Calculated properties

[r2SCAN+D4] CdGeI (space group P3̄m1): average volume per atom = 31.7 A^3/atom
[r2SCAN+rVV10] Lu₂PoO₂ (space group I4/mmm): net spin moment = 0.00 μ_B/atom
[r2SCAN meta-GGA] MgNi3B2 (space group P6222): theoretical density = 6.26 g cm⁻³, energy above the convex hull of competing phases = -118 meV/atom, cohesive energy per atom = 5.07 eV/atom, total DOS at the Fermi energy = 0.21 per eV per atom
[r2SCAN meta-GGA] praseodymium palladium phosphide PrPdP (space group P6₃/mmc), (0001) surface plane: workfunction = 2.37 eV
[DFT (PBE)] thallium nickel selenide TlNi₂Se₂ (space group I4/mmm), (103) surface plane, spin polarization neglected: surface formation energy = 0.20 J m⁻²
[r2SCAN+rVV10] thallium magnesium fluoride Tl₂MgF₄ (space group I4/mmm): theoretical density = 7.60 g cm⁻³, energy above the convex hull of competing phases = -4 meV/atom, cohesive energy per atom = 4.20 eV/atom
[r2SCAN+rVV10] CeHf2O6 (space group Pmmn): theoretical density = 9.35 g cm⁻³, energy above the convex hull of competing phases = 82 meV/atom, cohesive energy per atom = 7.62 eV/atom
[r2SCAN+rVV10] PbFCl-type LaSeF (space group P4/nmm): theoretical density = 6.44 g cm⁻³, energy above the convex hull of competing phases = -19 meV/atom, cohesive energy per atom = 5.98 eV/atom
[r2SCAN+rVV10] sodium holmium chloride Na₃HoCl₆ (space group P2₁/c): theoretical density = 3.09 g cm⁻³, energy above the convex hull of competing phases = 2 meV/atom
[r2SCAN meta-GGA] NaTa(BO3)2 (space group R-3): mean specific surface energy of the Wulff polyhedron = 0.74 J m⁻², percentage area of the main crystallographic form in the equilibrium habit = 45 %, elongation of the equilibrium morphology = 1
[r2SCAN+U] Sr2MnTeO6 (space group P21/c), neutral O vacancy: total magnetic moment difference (cell with one vacancy minus perfect cell) = 0.00 μB
[r2SCAN meta-GGA] SrPt2Sb2 (space group P4/nmm), (101) surface: workfunction = 3.16 eV
[HSE06 with PBE spin-orbit shift and PBE potential alignment] MgCd₃SSe₃ grown cation-first on GaIn₃As₄ that is strained by +0% (remark: positive if it keeps its carrier in the second material): valence band edge offset = 1.53 eV, ΔE_c = 0.0643 eV
[VASP (PBEsol with hybrid band edges)] magnesium-doped c-GaN with a doping level of 10^16 cm⁻³, grown in 10^−2 bar of hydrogen at 850 °C (anion share 0.9) and post-annealed at 800 °C (remark: hydrogen from H2 or its compound with the anion, whichever gives it the lower chemical potential): acceptor level measured from the valence-band edge = 0.127 eV
[HSE06 hybrid DFT] rubidium gallium oxide Rb₃GaO₃ (space group C2/m): computed bandgap = 4.09 eV
[r2SCAN meta-GGA] sodium copper antimonide NaCu₄Sb₂ (space group R3̄m), (0001) surface plane, another termination: surface formation energy = 0.50 J m⁻²
[r2SCAN meta-GGA] BaPaRhIr intermetallic (space group P2₁/m), (001) surface plane: workfunction = 1.71 eV
[HSE06 hybrid DFT] Tl₂O₂(CO₃) (space group Cmcm): computed bandgap = 0.92 eV
[r2SCAN+rVV10] CoIrCl6 (space group F222), (111) surface, no spin (remark: may be polar): surface formation energy = 0.43 J m⁻²
[DFT (PBEsol)] ⅓ Br + ⅓ H + ⅓ OLi on the Si face of 3C-SiC(111) at −2.3% strain (remark: counted from the hydrogen-terminated face): induced surface stress Δσ_s = -1.02 N/m
[HSE06 configuration-coordinate curves, with band edges from PBE+U shifted to HSE06] 20-nm-thick Ca-doped Ga₁₇In₁₉N₃₆: activation energy for electron capture = 0.174 eV
[VASP (PBEsol, Makov-Payne)] C impurity in Al₄₆In₂N₄₈ strained by +2%: (+/−) transition level depth = 0.697 eV, correlation energy (U) = 0.360 eV
[r2SCAN meta-GGA] Li3GdSb2 (space group P-3m1): largest atom-resolved magnetic moment = 7.07 μB, magnetic polarization J = 0.00 T, energy by which FM order is favored over the best competing order = -1 meV per magnetic atom
[our DFT code (LDA)] SH on Si(111) (remark: counted from the hydrogen-terminated face): induced surface stress Δσ_s = 0.190 N/m
[DFT (PBE)] nickel zinc antimonide NiZnSb (space group F4̄3m), (110) surface plane, spin polarization neglected: surface formation energy = 0.86 J m⁻²
[DFT (PBE)] F–Si–O–Si(NH)–OCH3 dimers: ΔE(strain + steric) = 0.62 eV per dimer, E_ion = 4.28 eV
[the Hubbard-I limit (on PBEsol, with multiplets scaled to measurement)] GdHSe (space group P-6m2): f-ion valence in the Hubbard-I approximation = 3, energy to transfer an electron from the valence band to the f shell (Hubbard-I) = 6.4 eV
[r2SCAN+rVV10] rock-salt InN (space group Fm-3m), (311) surface: surface formation energy = 1.76 J m⁻²
[r2SCAN meta-GGA] MgPtAu intermetallic (space group Cmmm): net spin moment = 0.00 μ_B/atom
[r2SCAN meta-GGA] KVTeO5 (space group P-1): ε_elec from r2SCAN = 3.30
[VASP (PBEsol)] GaAs with 20% GaP, doped with 10^19.2 cm⁻³ Mg, grown at 1000 °C with anion share 0.2 and 10^−1.5 bar of hydrogen, annealed at 375 °C: acceptor level measured from the valence-band edge = 0.0240 eV, supersaturation in energy terms = -0.123 eV
[r2SCAN meta-GGA] sodium lanthanum vanadium oxide NaLaVO₄ (space group P4/nmm): largest atom-resolved magnetic moment = 0.66 μB, magnetic polarization J = 0.00 T, energy by which FM order is favored over the best competing order = -68 meV per magnetic atom